Computed values

Calculations on AlSnV6 [R-3, no. 148] with DFT-PBEsol yield a calculated energy gap of 0.00 eV. With HSE06+D3(BJ), we obtain for C4H11NO2Te [Pmn2_1, no. 31] (3 GPa) a calculated energy gap of 3.83 eV. With DFT-PBEsol, we obtain for AlCa2Ir2 [Immm, no. 71] (-1.5% strain applied along the [001] axis) a calculated energy gap of 0.00 eV. Calculations on BaO3Ru [P6_3mc, no. 186] with PBEsol+DMFT yield a calculated energy gap of 0.00 eV. Calculations on Cl2Sr [P-3m1, no. 164] with HSE06+D3 yield a calculated energy gap of 6.52 eV. In the lab, Cl2Sr (Fm-3m) shows a band gap of 7.5 eV (Cl K and L2). Calculations on CaCd3O4 [Cmmm, no. 65] with optB88-vdW yield a calculated energy gap of 0.23 eV. With DFT-r2SCAN, we obtain for CoFeNi [Amm2, no. 38] a calculated energy gap of 0.00 eV. Calculations on Te8TiV3 [R-3m, no. 166] (magnetic configuration: parallel) with HSE06+D3(BJ) yield a calculated energy gap of 0.00 eV.